Within DFT-PBEsol, Ag1 Cu1 S1 [Pnma, orthorhombic] is found to have a lattice constant a of 7.892 Å, a lattice constant b of 3.951 Å and a lattice constant c of 6.534 Å.
Ge2 Si2 Ta1 W1 [Amm2, orthorhombic] was studied in DFT-PBEsol, where its lattice constant a equals 4.647 Å, its lattice constant b equals 4.649 Å and its lattice constant c equals 8.143 Å.
Sb4 Si2 Sr3 [C2/c, monoclinic] was studied in DFT (r2SCAN), where its lattice constant a equals 9.769 Å, its lattice constant b equals 18.17 Å and its lattice constant c equals 7.961 Å.
Within DFT-PBEsol, Ge3 Sn1 [P3m1, trigonal] is found to have a lattice constant a of 4.154 Å and a lattice constant c of 20.61 Å.
CdCl2 [P-4m2] was studied in r2SCAN+D3(BJ), where its lattice constant a equals 4.074 Å and its lattice constant c equals 5.062 Å.
A Sb atom occupying a Hg lattice site (Sb_Hg) in Cd1 Hg1 Se2 [P4̄m2, tetragonal] (under +0.5% of biaxial strain in the (001) plane, 1 in 8) was studied in DFT-PBE, where its lattice constant a equals 4.435 Å, its lattice constant c equals 6.235 Å, its mean distance from the doped site to its 4 nearest neighbours equals 2.809 Å and its change in volume per atom equals 1.268 %.
Within DFT-PBEsol, CaYPS [Pmmm] (under -1.6% of biaxial strain in the (100) plane (on the ordered crystal's own axes)) is found to have a lattice constant a of 3.900 Å, a lattice constant b of 4.005 Å and a lattice constant c of 5.552 Å.
Hf3 Se8 Zr1 [C2/m, monoclinic] was studied in r2SCAN+D3(BJ), where its lattice constant a equals 12.38 Å, its lattice constant b equals 7.511 Å, its lattice constant c equals 6.500 Å, its density equals 6.912 g/cm³, its mean distance to the nearest neighbour equals 2.664 Å and its β of the conventional cell equals 90.01 °.
A N atom occupying a C lattice site (N_C) in C1 Si3 [P3m1, trigonal] (1 in 9) was studied in DFT-PBE, where its lattice constant a equals 3.421 Å, its lattice constant c equals 5.878 Å, its mean distance from the doped site to its 4 nearest neighbours equals 2.047 Å and its change in volume per atom equals 0.270 %.
Within DFT-PBE, Cl1 I2 Na3 [P3̄m1, trigonal] is found to have a lattice constant a of 4.419 Å and a lattice constant c of 10.84 Å.
Within DFT-PBE, a B atom occupying a Si lattice site (B_Si) (3-fold site) in C1 Ge1 Si2 [R3m, rhombohedral] (1 in 14) is found to have a lattice constant a of 3.347 Å, a lattice constant c of 18.22 Å, a mean distance from the doped site to its 3 nearest neighbours of 1.808 Å and a change in volume per atom of -3.566 %.
Within DFT-PBEsol, a Si atom occupying an In lattice site (Si_In) in Hg1 In1 [R3̄m, rhombohedral] (under +2.4% of biaxial strain in the (0001) plane, 6.25% Si) is found to have a lattice constant a of 3.683 Å, a lattice constant c of 12.68 Å, a mean distance from the doped site to its 6 nearest neighbours of 2.822 Å and a change in volume per atom of -1.128 %.
Within DFT (r2SCAN), Al substituting for Ge in LiGe2N3 [Cmc21] (1 in 12) is found to have a lattice constant a of 9.554 Å, a lattice constant b of 5.529 Å, a lattice constant c of 5.049 Å, a mean distance from the doped site to its 4 nearest neighbours of 1.863 Å and a change in volume per atom of 0.455 %.
Within DFT-PBE, a Br atom occupying a Se lattice site (Br_Se) (next to 4 Mg) in Mg1 Se2 Zn1 [P3m1, trigonal] (1 in 16) is found to have a lattice constant a of 4.180 Å, a lattice constant c of 13.64 Å, a mean distance from the doped site to its 4 nearest neighbours of 2.787 Å and a change in volume per atom of 2.268 %.
Within DFT-PBEsol, Au substituting for Pt in PtPd2NiSi2 [P-4m2] (1 in 4) is found to have a lattice constant a of 3.992 Å, a lattice constant c of 5.488 Å, a mean distance from the doped site to its 10 nearest neighbours of 2.675 Å and a change in volume per atom of 0.940 %.
A Bi atom occupying a Sn lattice site (Bi_Sn) in Ca1 La2 O6 Sn1 [R3̄, rhombohedral] (1 in 4) was studied in DFT-PBE, where its lattice constant a equals 6.048 Å, its lattice constant c equals 14.60 Å, its mean distance from the doped site to its 6 nearest neighbours equals 2.234 Å and its change in volume per atom equals 2.751 %.
La3Al3N2O6 [Cm] was studied in DFT-PBEsol, where its lattice constant a equals 12.15 Å, its lattice constant b equals 5.846 Å and its lattice constant c equals 7.157 Å.
A Sn atom occupying an In lattice site (Sn_In) (next to 3 P and 1 Sb) in As1 In4 P2 Sb1 [R3m, rhombohedral] (25% Sn) was studied in DFT-PBE, where its lattice constant a equals 4.463 Å, its lattice constant c equals 42.33 Å, its mean distance from the doped site to its 4 nearest neighbours equals 2.717 Å and its change in volume per atom equals 2.676 %.
A S atom occupying a Se lattice site (S_Se) in beta-InSe (1 in 16) was studied in r2SCAN+D3(BJ), where its lattice constant a equals 4.013 Å, its lattice constant c equals 16.92 Å, its mean distance from the doped site to its 3 nearest neighbours equals 2.543 Å and its change in volume per atom equals -0.645 %.
Within DFT-PBE, Cl substituting for S in Cd2SSe [R-3m] (14.3% Cl) is found to have a lattice constant a of 3.995 Å, a lattice constant c of 19.53 Å, a mean distance from the doped site to its 6 nearest neighbours of 2.949 Å and a change in volume per atom of 1.227 %.
Within DFT (LDA), F substituting for O (next to 1 Mg and 3 Zn) in MgZn3O4 [Amm2] (1 in 16) is found to have a lattice constant a of 3.244 Å, a lattice constant b of 7.760 Å, a lattice constant c of 7.746 Å, a mean distance from the doped site to its 4 nearest neighbours of 2.148 Å and a change in volume per atom of 1.923 %.
Ca1 Si1 Sr1 [Pnma, orthorhombic] was studied in DFT-PBEsol, where its lattice constant a equals 7.972 Å, its lattice constant b equals 4.886 Å and its lattice constant c equals 9.006 Å. In experiments on it, a = 8.108, b = 4.944, c = 9.17 Å (diffraction, on the paper's own axes).
Within DFT-PBEsol, Na1 Sb1 Se1 Te1 [R3m, rhombohedral] is found to have a lattice constant a of 4.219 Å and a lattice constant c of 21.79 Å.
Within DFT-PBE, Ni1 Rb2 Te2 [C2/m, monoclinic] is found to have a lattice constant a of 9.059 Å, a lattice constant b of 10.91 Å and a lattice constant c of 3.911 Å.
vacancy-ordered double perovskite Cs₂PdI₆ was studied in DFT-PBEsol, where its lattice constant a equals 11.18 Å. Experimentally, Cs2PdI6 (Fm-3m) has a = 11.332 Å (single crystal, single-crystal X-ray diffraction).
Within DFT-PBE, Zr substituting for Hf (site 1 of 2) in Hf3Ti2N5 [R-3m] (16.7% Zr) is found to have a lattice constant a of 3.152 Å, a mean distance from the doped site to its 6 nearest neighbours of 2.284 Å and a change in volume per atom of 0.303 %.
Within DFT (r2SCAN), Ag9 Ga2 Sn1 [P3̄, trigonal] is found to have a lattice constant a of 5.869 Å and a lattice constant c of 7.082 Å.
Within DFT-PBEsol, a Cu atom occupying a Ni lattice site (Cu_Ni) in hexagonal perovskite RbNiCl₃ (1 in 6) is found to have a lattice constant a of 6.876 Å, a lattice constant c of 5.832 Å, a mean distance from the doped site to its 6 nearest neighbours of 2.423 Å and a change in volume per atom of 0.460 %.
Within DFT-PBEsol, Al2 As3 Ga1 [I4̄m2, tetragonal] is found to have a lattice constant a of 4.026 Å, a lattice constant c of 17.02 Å, a density of 4.195 g/cm³, a mean distance to the nearest neighbour of 2.460 Å and a shortest distance between two atoms of 2.458 Å.
Bi1 Sb3 Se1 Te5 [Cm, monoclinic] was studied in PBE+D3(BJ), where its lattice constant a equals 7.376 Å, its lattice constant b equals 4.253 Å and its lattice constant c equals 19.97 Å.
Within DFT (r2SCAN), a N atom occupying an O lattice site (N_O) (site 2 of 6) in Cu1 O2 Zn1 [P3m1, trigonal] (1 in 18) is found to have a lattice constant a of 3.205 Å, a lattice constant c of 15.49 Å, a mean distance from the doped site to its 4 nearest neighbours of 1.920 Å and a change in volume per atom of -0.274 %.
Si1 Ti1 [Cmmm, orthorhombic] was studied in DFT-PBE, where its lattice constant a equals 3.655 Å, its lattice constant b equals 4.193 Å, its lattice constant c equals 3.810 Å, its density equals 4.320 g/cm³, its mean distance to the nearest neighbour equals 2.640 Å and its shortest distance between two atoms equals 2.640 Å. When Si1 Ti1 (orthorhombic, Pnma) is measured, the density is 4.32 g/cm³ (theoretical density).